DFT results

| formula | symmetry | system | method | remark | result | lab value |
|---|---|---|---|---|---|---|
| BaNi2As2 | P-3m1 | - | GGA-PBEsol | - | formation enthalpy -0.56 eV/atom | - |
| Cu2ZnGeTe4 | I-4, No. 82 | -1.5% biaxial strain in the (001) plane | r2SCAN meta-GGA | without LO-TO splitting | maximum zone-center phonon frequency (no LO-TO splitting) 218 cm-1 | - |
| Ca-Cu-In compound Ca2Cu2In | Immm, No. 71 | on the lattice of Ba2Cu2In | HSE06 hybrid DFT | - | calculated electronic band gap 0.00 eV | - |
| B33 NiTi | Cmcm, No. 63 | -0.5% biaxial strain in the (001) plane | HSE06 hybrid DFT | - | min. optical phonon freq. at Γ (imag. as negative) 165.1 cm-1 | - |
| LaAgAlIn | F-43m | on the lattice of LaAgZnIn | GGA-PBEsol | - | calculated electronic band gap 0.00 eV | - |
| CdHfO3 | R-3 | +1.6% biaxial strain in the (10-10) plane | PET-OMAD-S (machine-learned potential) | - | atomic volume 13.2 Å³/atom | - |
| zirconium nitride Zr2N | I4_1/amd, No. 141 | +4.5% biaxial strain in the (001) plane | HSEsol | - | min. optical phonon freq. at Γ (imag. as negative) 167.7 cm-1 | - |
| magnesium platinum gallium germanide Mg4Pt2GaGe | P-6m2, No. 187 | - | GGA-PBEsol | - | calculated electronic band gap 0.00 eV | - |
| cesium copper bismuth chloride CsCu2BiCl6 | R-3, No. 148 | - | DFT-LDA | - | B0 22 GPa | - |
| NaTaOCl4 | C2, No. 5 | -2.4% biaxial strain in the (100) plane | HSE06+D3(BJ) | without LO-TO splitting | maximum zone-center phonon frequency (no LO-TO splitting) 578 cm-1 | - |
| SrVAsO6 | P312, No. 149 | - | HSE06 hybrid DFT | - | atomic volume 12.6 Å³/atom | - |
| strontium calcium ruthenium nitride Sr5Ca3Ru2N8 | P1, No. 1 | - | HSE06 hybrid DFT | doubtful: the cell and its end members may not have kept one structure | formation energy referenced to the P-1 phases of Ca4RuN4 and Sr4RuN4 1.154 meV per atom | - |
| scandium aluminum nitride ScAl2N3 | I-4m2, No. 119 | - | WC | - | min. optical phonon freq. at Γ (imag. as negative) 206.8 cm-1 | - |
| manganese gallium oxide MnGaO3 | P6_3/mmc, No. 194 | - | CHGNet 0.3.0 (machine-learned potential) | without LO-TO splitting | maximum zone-center phonon frequency (no LO-TO splitting) 512 cm-1 | - |
| Ba-Mg-In compound Ba2MgIn3 | Cm, No. 8 | - | r2SCAN meta-GGA | - | atomic volume 33.1 Å³/atom | - |
| strontium cadmium oxide SrCdO2 | R-3m, No. 166 | - | mBJ | doubtful | harmonic mean of the directional hole effective masses 1.164 m₀ | - |
| L21 MnRu2Sb | - | - | OFR2 | - | electronic DOS in a window of about ±0.2 eV centered on the Fermi energy 0.648 states/eV per atom; mean Fermi speed 2.866 10⁵ m/s; electron spin polarization in an energy window around EF 93.82 %; largest local magnetic moment (spin contribution) 3.547 Bohr magnetons | ordered moment 4.4 μB (for Mn, neutron diffraction) |
| Pd2Cl5F3 | Cm, No. 8 | - | r2SCAN meta-GGA | - | electron effective mass m* 0.69 m₀ | - |
| lithium beryllium phosphide LiBeP | F-43m, No. 216 | - | DFT-LDA | - | min. optical phonon freq. at Γ (imag. as negative) 455.6 cm-1 | - |
| La6P4TeSe | C2/m, No. 12 | - | PET-OMat-S (machine-learned potential) | - | Voigt–Reuss–Hill shear modulus 37.28 GPa; E_VRH 94.36 GPa; highest zone-center phonon frequency of the computed cell 251.9 cm-1; formation energy referenced to the Immm phases of La3P2Te and La3P2Se 1.836 meV per atom; Poisson's ratio from the Hill-averaged bulk and shear moduli 0.266; longitudinal acoustic velocity (polycrystalline average) 4.567 km/s | - |
| Mg-Pt-Au compound Mg3Pt2Au | P4/mmm, No. 123 | - | AM05 | - | formation enthalpy -0.71 eV/atom | - |
| tin platinum sulfide Sn2PtS6 | C2/m, No. 12 | - | r2SCAN+rVV10 | - | B0 39 GPa | - |
| Ag-Cu compound AgCu5 | P4/mmm, No. 123 | +1.5% uniaxial strain along [110] | EAM (force field) | without LO-TO splitting | maximum zone-center phonon frequency (no LO-TO splitting) 253 cm-1 | - |
| Pb3GeO6 | R-3, No. 148 | - | GGA-PBEsol | - | B0 121 GPa | - |